{"formula": "Mo2ZnN", "sg": "P63/mmc", "xc": "r2SCAN", "magnetic moment per atom [Bohr magnetons per atom]": 0.0}
{"formula": "potassium nickel vanadium selenide (KNiVSe₃)", "sg": "Cmcm, orthorhombic", "xc": "r2SCAN", "E_form [eV atom⁻¹]": -0.9}
{"formula": "Gd-Co-Be compound GdCo₃Be₂", "sg": "P6/mmm, hexagonal", "xc": "r2SCAN", "K0 [GPa]": 128}
{"formula": "FeSb2O6", "sg": "P1", "xc": "r2SCAN+U", "magnetic moment per atom [Bohr magnetons per atom]": 0.0}
{"formula": "MnB₂O₄", "sg": "Pc, monoclinic", "case": "double counting: following, kelvin: 600", "xc": "PBEsol+DMFT at 600 K, paramagnetic", "paramagnetic DFT+DMFT gap [eV]": 6.0, "max. long-lived local moment mz (DMFT, PM phase) [μ_B]": 4.9, "maximum root-mean-square z component of the instantaneous local moment in DMFT [μ_B]": 4.88}
{"formula": "lanthanum nickel germanide (LaNi₂Ge)", "sg": "P6₃/mmc, hexagonal", "xc": "r2SCAN", "theoretical band gap [eV]": 0.0}
{"formula": "NaCl-type AgF", "experiment": "volume 14.89 Å³/atom (diffraction)", "xc": "HSE06", "volume [Å^3/atom]": 16}
{"formula": "Cr-Ru compound CrRu₃", "sg": "P6₃/mmc, hexagonal", "xc": "r2SCAN", "G [GPa]": 147, "elastic modulus (E) [GPa]": 366}
{"formula": "uranium bismuth nitride (U₃Bi₂N₂)", "sg": "I4/mmm, tetragonal", "xc": "PBE", "volume [Å^3/atom]": 22}
{"formula": "manganese vanadium oxide (MnVO₃)", "sg": "Pna2₁, orthorhombic", "xc": "r2SCAN", "E_form [eV atom⁻¹]": -2.3}
{"formula": "Gd-Co-Ga compound GdCoGa", "sg": "Pnma, orthorhombic", "xc": "r2SCAN", "current spin polarization P (maximized over direction) [%]": 0.0, "maximum altermagnetic splitting ΔE_max [eV]": 0.00, "average altermagnetic spin splitting [eV]": 0.000, "energy of the lowest non-altermagnetic order relative to the lowest altermagnetic order [meV per magnetic atom]": -31.1}
{"formula": "tetragonal TiSnO3", "sg": "P4mm", "xc": "r2SCAN+rVV10", "volume [Å^3/atom]": 13}
{"formula": "Ba2SeCl2", "sg": "P-3m1", "xc": "PBE", "theoretical minimum vertical gap between the valence and conduction bands [eV]": 3.39}
{"formula": "barium iridium silicide (BaIrSi)", "sg": "P4/nmm, tetragonal", "xc": "optB86b-vdW", "magnetic moment per atom [Bohr magnetons per atom]": 0.0}
{"formula": "praseodymium iron iridium oxide (Pr₂FeIrO₆)", "sg": "P2₁/c, monoclinic", "xc": "r2SCAN", "remark": "4f moments left out", "magnetic moment per atom [Bohr magnetons per atom]": 0.0}
{"formula": "cesium thallium fluoride (CsTl₃F₄)", "sg": "P6₃mc, hexagonal", "xc": "r2SCAN", "theoretical band gap [eV]": 3.4}